Task: estimate the PBE+D3 result for monoclinic La2LuAlO6 (space group C2/m, monoclinic) (+0.8% uniaxial strain along [001]).
Answer: theoretical Eg 3.68 eV

Q: What does LDA (VWN) give for SnCdO2 (space group P4mm) (at 4 GPa)?
A: The theoretical Eg is 0.20 eV.

Task: estimate the HSE06@PBE result for tetragonal Ge2SiN4 (space group I-42d, tetragonal) (+2% biaxial strain in the (001) plane, other dimensions held).
Answer: theoretical Eg 3.57 eV

Q: What does r2SCAN meta-GGA give for trigonal SnSi3 (space group P3m1, trigonal) (+1.2% uniaxial strain along [1-100]) (remark: doubtful: the gap is so narrow that the bands may be crossed or inverted)?
A: The theoretical Eg is 0.07 eV.

Q: What does AM05 give for GaAlO3 (space group R-3c)?
A: The theoretical Eg is 3.03 eV.
When GaAlO3 (alloy, R-3c) is measured, the band gap is 6.45 eV (film, XPS energy-loss onset).

Q: What does HSE06@PBE give for monoclinic Ba2BiTaO6?
A: The theoretical Eg is 3.68 eV.
As measured, Ba2BiTaO6 (R-3) has a band gap of 3.2 eV (film, 40 nm, optical absorption).

Q: What does GW (G₀W₀@PBEsol) give for GaAl3N4 (space group P3m1) (-1.5% biaxial strain in the (0001) plane)?
A: The theoretical Eg is 4.89 eV.
In experiments on Al0.75Ga0.25N (alloy, wurtzite, P63mc), the band gap is 5.25 eV (film, 300 K, deep-UV photoluminescence).

Q: What does WC give for ScPtSn2 (space group P4/mmm) (on the lattice of LuPtSn2)?
A: The theoretical Eg is 0.00 eV.

Task: estimate the DFT (PBEsol) result for antifluorite Rb2Te (space group Fm-3m).
Answer: theoretical Eg 1.90 eV
When Rb2Te (phase not stated) is measured, the band gap is 3.3 eV.

Q: What does DFT-LDA give for trigonal Hf2VSnSe8 (space group P-3m1, trigonal)?
A: The theoretical Eg is 0.00 eV.

Task: estimate the HSE06 hybrid DFT result for rock-salt CaS (space group Fm-3m).
Answer: theoretical Eg 3.45 eV
As measured, it has a band gap of 4.4 eV (indirect).

Task: estimate the DFT (PBE) result for orthorhombic Mn6Pt5Cu (space group Pmmm, orthorhombic) (-2.4% biaxial strain in the (010) plane, other dimensions held).
Answer: theoretical Eg 0.00 eV

Task: estimate the HSE06@PBE result for monoclinic hafnium oxide (space group P21/c, monoclinic).
Answer: theoretical Eg 5.83 eV
When it is measured, the band gap is 5.8 eV (monoclinic).

Task: estimate the DFT (PBEsol) result for rhombohedral Hf4S7Se (space group R3m, rhombohedral).
Answer: theoretical Eg 0.30 eV

Task: estimate the HSE06@PBE result for cubic silver tantalate.
Answer: theoretical Eg 3.37 eV

Task: estimate the DFT (PBE) result for layered hexagonal AlN (space group P63/mmc).
Answer: theoretical Eg 3.48 eV
Experimentally, AlN (adamantine, P63mc) has a band gap of 6.2 eV (300 K).

Task: estimate the WC result for PbTiO3 (space group R3m).
Answer: theoretical Eg 2.11 eV

Task: estimate the revPBE result for tetragonal Na3AuBr4 (space group I4/mmm, tetragonal).
Answer: theoretical Eg 0.49 eV

Q: What does GFN1-xTB (tight binding) give for trigonal AgCuI2 (space group P3m1, trigonal)?
A: The theoretical Eg is 2.63 eV.

Task: estimate the r2SCAN meta-GGA result for rhombohedral Cd2SnGeO6 (space group R3, rhombohedral) (at 4 GPa).
Answer: theoretical Eg 1.44 eV

Task: estimate the DFT (PBEsol) result for trigonal AuCuSn2 (space group P-3m1, trigonal) (-1.5% uniaxial strain along [1-100]).
Answer: theoretical Eg 0.00 eV

Task: estimate the HSE06@PBE result for Rb2KAsF6 (space group Fm-3m) (+2.25% shear strain between [001] and [110]).
Answer: theoretical Eg 5.93 eV

Q: What does DFT (PBE) give for orthorhombic HfZrMo2N4 (space group Pmm2, orthorhombic) (on the lattice of HfZrTi2N4)?
A: The theoretical Eg is 0.00 eV.

Task: estimate the PBE0@PBE result for tetragonal YSi2TaO8 (space group I-4m2, tetragonal).
Answer: theoretical Eg 6.04 eV